First-principles data

SnZrS<sub>2</sub>Se<sub>2</sub> in No. 6, two-dimensional structure, 1 monolayer; optB88-vdW; electronic density of states near the Fermi level (within about 0.2 eV) 0.186 states/eV per atom
AlZr<sub>2</sub>N MAX phase, (10-10)-oriented surface, film thickness 11.3 Å; PBEsol; work function 3.29 eV
ordered Al<sub>0.5</sub>Ga<sub>0.5</sub>As in No. 8, (010)-oriented surface, film thickness 6.0 Å; rSCAN; ionization potential 5.68 eV
alpha-Zr in P63/mmc, (0001) surface, 10.2 Å film; PBEsol; surface energy 1.79 J m-2; vs measured: Zr (α (hcp), P63/mmc): mean surface energy 1.9 J/m²
W<sub>3</sub>TaSi<sub>8</sub> in No. 69, V<sub>Si</sub> (q = 0) center (next to 5 Si, 2 Ta and 3 W), periodic cell with 24 atoms; PBE; average outward relaxation of the first-neighbor shell around the defect -0.017 Å; largest atomic shift in the host crystal 0.112 Å
VMnO<sub>4</sub> in No. 65, Ti<sub>V</sub> center, 25% Ti-doped; PBEsol; net magnetic moment of the simulation cell (spin only) 12.99 Bohr magnetons; maximum local spin moment 2.343 Bohr magnetons
Zn<sub>4</sub>Cd<sub>8</sub>Se<sub>5</sub>S<sub>3</sub>Te<sub>4</sub> in No. 1; PBEsol; electron effective mass m* 0.08 m0
boron nitride in No. 187, two-dimensional structure, 2 ML; rev-vdW-DF2; mean nearest-neighbour (NN) spacing 1.449 Å; vertical height h between the lowest and highest atoms 3.283 Å; mean interlayer distance 3.281 Å
AlRu<sub>2</sub>Mo in No. 225, (110)-oriented surface, film thickness 6.4 Å; PBE; theoretical VBM–CBM gap 0.00 eV
ordered ZnS<sub>0.2</sub>Se<sub>0.4</sub>Te<sub>0.4</sub> in No. 8, V<sub>Zn</sub> (q = 0) center (next to 4 Te), periodic cell with 30 atoms; WC (remark: doubtful); net magnetic moment of the simulation cell (spin only) 0.091 Bohr magnetons
HfSeTe in No. 156, two-dimensional structure, 3 ML; r2SCAN+rVV10 (remark: doubtful); work function 4.92 eV
costibite cobalt sulfoantimonide, (100)-oriented surface, film thickness 3.6 Å; PBE; EA 4.63 eV
SnBi<sub>2</sub>GeO<sub>7</sub> in No. 74; LDA (remark: doubtful: it includes the strain energy of another functional's geometry); excess enthalpy over a mechanical mixture of Fd-3m Bi<sub>2</sub>Sn<sub>2</sub>O<sub>7</sub> and Fd-3m Bi<sub>2</sub>Ge<sub>2</sub>O<sub>7</sub> 0.069 meV per atom
ordered In<sub>0.5</sub>Ga<sub>0.5</sub>As<sub>0.5</sub>Sb<sub>0.5</sub> in No. 160, (11-20)-oriented surface, film thickness 6.4 Å; PBE (remark: doubtful: the gap is so narrow that the bands may be crossed or inverted); theoretical E<sub>g</sub> (direct) 0.337 eV
Pd<sub>3</sub>ZrCu<sub>4</sub> in No. 229; PBEsol; electronic density of states near the Fermi level (within about 0.4 eV) 0.439 states/eV per atom
3R-silver chromium dioxide, Pb<sub>Ag</sub> center, 1 out of 7; PBE (remark: not the ground state); net magnetic moment of the simulation cell (spin only) 19.99 Bohr magnetons; maximum local spin moment 2.762 Bohr magnetons
B2 AgSc in No. 221; r2SCAN; a-axis length 3.417 Å; vs measured: a = 3.412 Å (experimental lattice constant quoted from earlier work)
carborundum in No. 139, Si<sub>C</sub> (q = 0) center, (001)-oriented, in-plane biaxial strain of +2%, supercell size 32 atoms; MS2; electronic density of states near the Fermi level (within about 0.4 eV) 0.139 states/eV per atom
bcc elemental iron in No. 229, (001)-oriented surface, film thickness 7.0 Å; PBE; work function 3.38 eV; vs measured: work function 4.4 eV ((001) face, approximate value)
RuIr3Ni2Si3 in P3m1; LAK; electronic density of states near the Fermi level (within about 0.4 eV) 0.640 states/eV per atom
NiPtGe in No. 59; PBE; electronic density of states near the Fermi level (within about 0.2 eV) 0.505 states/eV per atom
gamma-copper monochloride, (110)-oriented surface, film thickness 5.6 Å; PBE (remark: doubtful: it includes the strain energy of another functional's geometry); surface energy -0.09 J m-2
beta-beryllium monoxide, (100)-oriented surface, film thickness 11.5 Å; HSEsol; theoretical VBM–CBM gap 7.20 eV; vs measured: bulk BeO (P63mc): band gap 10.5 eV (300 K, average over anisotropy)
BaFe2HfO6 in R3, Co substituting for Fe (6-fold site), 1 in 6; RPBE (remark: doubtful); theoretical widest DOS gap near the Fermi level E<sub>F</sub> 0.357 eV